We ran HSE06 on triclinic BaAlSi5O2N7 [P1] and found that its computed smallest direct gap is 5.76 eV, its density is 3.69 g/cm3 and its formation energy ΔE_cp relative to the most competing phases is -7 meV/atom.
We ran r2SCAN on L21 Co2TiSi and found that its atomic volume is 11.7 Å³/atom.
We ran rev-vdW-DF2 on 1H-CaAlSi and found that its net spin moment is 0.00 μ_B/atom.
When monoclinic Sr3Zn4Al2 intermetallic [C2/m] is calculated with PBEsol, the density is 4.44 g/cm3, the formation energy ΔE_cp relative to the most competing phases is 23 meV/atom and the DOS at E_F is 0.59 per eV per atom.
When a (023) slab of orthorhombic ThRh2In2 intermetallic [Cmc21] is calculated with r2SCAN+rVV10, the surface energy γ is 1.46 J/m².
When TiVTc2 [Fm-3m] is calculated with r2SCAN, the incompressibility is 243 GPa.
When monoclinic AuAsS [P21/m] is calculated with rev-vdW-DF2, the atomic volume is 22.8 Å³/atom.
When GeNb5Se8 [C2/m] is calculated with r2SCAN, from the Fermi surface, the mean intraband plasma frequency is 1.72 eV.
We ran r2SCAN, of the electrons alone, at long wavelengths on cubic SnS2 (tin sulfide) [Fd-3m] and found that its Δn is 0.000 and its RI is 2.539. In the lab, SnS2 (CdI2 type, P-3m1) shows a size of the birefringence of 0.69 (single crystal, at 690 nm). In the lab, SnS2 (P-3m1) shows a refractive index of 2.16 (at 589 nm, least principal value).
We ran a symmetry test for polarity (on r2SCAN+rVV10's structure) on tetragonal CuZn2GaTe4 (copper zinc gallium telluride) [I-42m] and found that its ideal switching field is 0 MV/cm.
We ran PBEsol on MoP [P-6m2] and found that its resistivity of a square wire of width 8 nm at 300 K is 16.4 μΩ·cm.
We ran r2SCAN on a (102) slab of monoclinic LaAgSe2 (lanthanum silver selenide) [P21/c] and found that its VBM depth below vacuum is 4.73 eV.
When a (110) slab of orthorhombic Mn2ScO5 (manganese scandium oxide) [Cmcm] is calculated with r2SCAN, the VBM depth below vacuum is 4.71 eV.
When Mg2Ge3O8 [C2/m] is calculated with r2SCAN+rVV10, the atomic volume is 10.2 Å³/atom.
We ran G0W0@r2SCAN on orthorhombic Tl3F5 (thallium fluoride) [Pnma] (gap: G0W0, wavelength: 589, thickness: 500) and found that its computed G0W0 band gap to which the spectrum is shifted is 4.69 eV.
When trigonal BaMg2Sb2 (barium magnesium antimonide) [P-3m1] is calculated with r2SCAN, the modulus of elasticity in shear is 27 GPa and the Young's modulus E is 67 GPa.
We ran AMSET without the carriers' screening of phonons (r2SCAN's bands fitted to HSE06's, with spin-orbit coupling) on orthorhombic Mg2CdSe3 (magnesium cadmium selenide) [Cmc21] (temperature: 900, bands: hse06, carriers: holes, doping: 19) and found that its AMSET thermopower at 900 K for 10¹⁹ cm⁻³ hole doping is 512 uV/K, its AMSET power factor S²σ at optimal hole doping at 900 K is 5.4 μW/(cm K²), its p-type PF_max (AMSET, best axis, 900 K) is 6.6 μW/(cm K²), its best-to-worst-axis S²σ ratio at 900 K from AMSET, at the hole concentration that maximises the best-axis S²σ is 1.5 and its figure of merit zT at 900 K and optimal hole doping, using an assumed value of κ_l is 0.40.
When orthorhombic Ti3ZnN (titanium zinc nitride) [Cmcm] is calculated with r2SCAN, the atomic volume is 13.5 Å³/atom.
We ran PBEsol on orthorhombic Ca2InN (calcium indium nitride) [Cmcm] (wavelength: 633, thickness: 10) and found that its b* value is -2, its chroma C* is 2, its solar absorptance α_s (flat surface) is 50 %, its visible light transmission (VLT) at 10 nm film thickness is 35 %, its width of the photon-energy interval showing hyperbolic behaviour is 1.12 eV and its reflectance difference between polarizations at 633 nm is 11 points.
When a (0001) slab of rhombohedral CuScS2 (copper scandium sulfide) [R-3m] is calculated with r2SCAN (remark: may be polar), the surface energy γ is 1.73 J/m².
We ran r2SCAN on hexagonal BiTa7O19 (bismuth tantalum oxide) [P-6c2] and found that its computed E_P at the smallest direct gap is 0.16 eV.
We ran r2SCAN+U on monoclinic FeO (iron oxide) [C2/c] and found that its formation enthalpy is -1.43 eV per atom. Measurements on FeO (Fm-3m) find a formation enthalpy of -63.7 kcal/mol (nominal FeO).
When orthorhombic IrPtB (iridium platinum boride) [Fdd2] is calculated with r2SCAN, the atomic volume is 12.5 Å³/atom.
We ran r2SCAN on tetragonal Nb2Ga3 intermetallic [P4/m] and found that its incompressibility is 146 GPa.
When scheelite-type SrMoO4 is calculated with HSE06, the atomic volume is 14.8 Å³/atom. As measured, it has a volume of 14.71 Å³/atom (diffraction).
We ran r2SCAN+rVV10 on orthorhombic SrZnBi2 intermetallic [Cmcm] and found that its net spin moment is 0.00 μ_B/atom.
We ran r2SCAN on α-Fe6Ga5 and found that its largest local moment is 2.74 μB, its saturation magnetization is 1.20 T, its absolute spin polarisation at the Fermi level is 42 % and its energy by which FM order is favored over the best competing order is 83 meV per magnetic atom.
We ran r2SCAN+rVV10 on a (30-1) slab of monoclinic Cu2Ga2Se3S [C2] and found that its surface energy γ is 0.65 J/m².
We ran r2SCAN on orthorhombic Ti3GeO [Cmcm] and found that its atomic volume is 13.3 Å³/atom.
We ran r2SCAN on a (0001) slab of hexagonal Y2Co2I (yttrium cobalt iodide) [P63/mmc] and found that its work function φ is 3.45 eV.
We ran r2SCAN, static, by perturbation theory on orthorhombic CdZn2S3 (cadmium zinc sulfide) [Cmc21] and found that its static powder d_eff is 6.14 pm/V and its largest static nonlinear optical coefficient d for parallel polarisations is 12.28 pm/V.
We ran the Boltzmann equation for a metal (r2SCAN, scaled by Ziman's formula, with PBEsol's spin-orbit correction) on BiCu3S4 [Pmn21] and found that its phonon-limited resistivity at 77 K from the Ziman formula (r2SCAN, including any spin-orbit correction) is 43.88 μΩ·cm.